## MgHgZn2 [Fm-3m]
PET-OMat-S (machine-learned potential) results
remark: without LO-TO splitting
maximum zone-center phonon frequency (no LO-TO splitting): 181 cm-1

## Hf2NbCr2N5 [R3m], (0001)-plane biaxial strain: -2%
LDA results
atomic volume: 9.6 Å³ per atom

## HgZnSTe [R3m]
MACE-MPA-0 (machine-learned potential) results
lowest ω_opt(Γ) (< 0 if imaginary): 34.90 cm-1

## β-Ag2Te, (010)-plane biaxial strain: +1.6%
r2SCAN results
atomic volume: 23.4 Å³ per atom
measured: unstrained Ag2Te (P21/c): volume 22.58 Å³/atom (295 K, diffraction)

## Ru3Ge [Pm-3m]
PET-OMat-S (machine-learned potential) results
bulk modulus B: 232 GPa

## ScBN2 [P3m1]
PET-OMAD-S (machine-learned potential) results
remark: doubtful: the cell is unstable against strain in DFT
elastic tensor component C11: -1354 GPa
elastic tensor component C12: 1633 GPa
elastic tensor component C13: 159.9 GPa
elastic tensor component C33: 351.1 GPa
elastic tensor component C44: -1007 GPa

## HfN [P6_3/mmc], P = 5 GPa
PBEsol results
atomic volume: 11.1 Å³ per atom
measured: HfN (Fm-3m) at ambient pressure: volume 11.53 Å³/atom (diffraction)

## Ge3Si3N8 [Pm]
PBEsol results
d_min(Ge–first shell): 1.799 Å
longest Ge bond length in the first coordination shell: 1.853 Å

## CuSbOS [R3m], P = 8 GPa
PBE results
relative volume variation: -9.497 %

## CsH2AsO4 [P21/m], +1% uniaxial strain along [100]
PBE results
atomic volume: 16.9 Å³ per atom
measured: unstrained CsH2AsO4 (Fdd2): volume 15.72 Å³/atom (diffraction)

## HfVO4 [Pc]
HSE06 results
theoretical band gap Eg: 2.54 eV

## t-Se, (0001)-plane biaxial strain: -3.6%
optB88-vdW results
atomic volume: 25.6 Å³ per atom
measured: unstrained Se (P3121): volume 27.26 Å³/atom (diffraction)